Simulation summary

PBEsol predicts that HgCdSSe (space group No. 25) (lattice fixed to that of HgZnSSe) has a lowest Γ-point phonon frequency excluding acoustic modes (imaginary reported as negative) of -33.41 cm^-1. optB86b-vdW gives Co4Ni3Cu (space group No. 47) (remark: doubtful: it includes the strain energy of another functional's geometry) a heat of formation of 0.08 eV atom⁻¹. PET-OMAD-S (machine-learned potential) gives PbIrPAs (space group No. 156) (remark: doubtful: it relaxed to a cell whose proportions differ from the given one's by over 8%; without LO-TO splitting) a highest-frequency Γ mode without LO–TO splitting of 386 cm^-1. LDA gives IrAl2 (space group No. 123) ((001) biaxial strain, ε = +3%) a theoretical band-gap energy of 0.00 eV. PBEsol predicts that CoPt2RuSi4 (space group Pm) (at 6 GPa) has a cell volume per atom of 13.3 Å^3/atom. SevenNet-0 (machine-learned potential) gives LaBiSc2O6 (space group No. 123) (remark: without LO-TO splitting) a highest-frequency Γ mode without LO–TO splitting of 725 cm^-1. PBE gives ordered Sn0.5Ge0.5O2 (space group No. 65) (+1.6% [100] uniaxial strain) an E_strain of 2.485 meV per atom and a σ_uniaxial (tensile > 0) of 4.753 GPa. PBE+U gives MgEuCoAl3 (space group No. 51) a cell volume per atom of 19.3 Å^3/atom. LDA predicts that W2SSeTe2 (space group No. 156) has an electron effective mass m* of 0.51 m₀. PBEsol0 gives Li2TaNbO6 (space group No. 146) (at 2 gigapascals) a theoretical direct band gap of 5.816 eV. WC predicts that ordered Mg0.5Cd0.5Te (space group No. 156) has a hole conductivity effective mass (directional harmonic mean) of 0.290 m₀. PBE gives Ba2BiSbO6 (space group P4/mmm) a cell volume per atom of 17.0 Å^3/atom. As measured, Ba2BiSbO6 (R-3) has a volume of 15.66 Å³/atom (diffraction). PBEsol predicts that HfZrO4 (space group P21) (-3.6% biaxial strain in the (001) plane) has an E_strain of 40.64 meV per atom and a half-trace of the in-plane stress tensor (compression negative) of -15.48 GPa. LDA (VWN) predicts that Ag (silver) (space group No. 229) (remark: doubtful: it includes the strain energy of another functional's geometry) has a ΔE relative to P63/mmc of 40.67 meV per atom. PET-OMat-S (machine-learned potential) gives Nb3O7F (space group No. 65) a cell volume per atom of 12.6 Å^3/atom. PBE predicts that a two-dimensional structure of BiSbGa2Te6 has a lattice parameter a of 4.321 Å, a cell parameter along the b axis of 6.978 Å, a nearest-neighbor distance averaged over all atoms of 2.710 Å, a separation of the outermost nuclei along the surface normal of 8.805 Å, a shortest Bi–X distance (X in the first shell) of 2.980 Å and a maximum first-shell bond length around bismuth of 3.413 Å. RPBE predicts that ordered Ge0.5Si1.5C3 (space group No. 8) has an average DOS within approximately ±0.2 eV of the Fermi level of 0.160 states/eV per atom. GW (G₀W₀@PBEsol) predicts that Al3P2As (space group I-4m2) has a theoretical band-gap energy of 2.18 eV. r2SCAN predicts that Cd2PbSSe2 (space group No. 119) has a heat of formation of -0.64 eV atom⁻¹. GW (G₀W₀@PBEsol) gives marcasite iron disulfide (+2% biaxial (001) strain at constant perpendicular cell length) (remark: doubtful: the step to a band edge, which was taken from another method's bands, may not hold here) a theoretical band-gap energy of 0.63 eV. PBE+D3(BJ) predicts that MgSn5O6 (space group No. 99) ((001) biaxial strain, ε = +2.4%) has an electron effective mass m* of 0.34 m₀. PBE predicts that CrFeAs (space group No. 189) (remark: not the ground state) has a mass per unit volume of 7.806 g cm⁻³, a nearest-neighbor distance averaged over all atoms of 2.391 Å, a lattice parameter a of 6.058 Å, a lattice parameter c of 3.670 Å and a Fe-site bond length averaged over the 4 nearest neighbours of 2.347 Å. As measured, it has a = 6.068, c = 3.657 Å (powder). PBEsol predicts that Fe2Se3O9 (space group No. 176) (remark: not the ground state) has an electron effective mass m* of 1.71 m₀. PBE predicts that CsPbClBr2 (space group No. 123) (-1.5% [100] uniaxial strain) has a lattice parameter c of 12.05 Å, a mass per unit volume of 4.327 g cm⁻³, a nearest-neighbor distance averaged over all atoms of 3.163 Å, a shortest Br–X distance (X in the first shell) of 2.894 Å, a maximum first-shell bond length around bromine of 3.035 Å and a mean ε_trans of 0.212 %.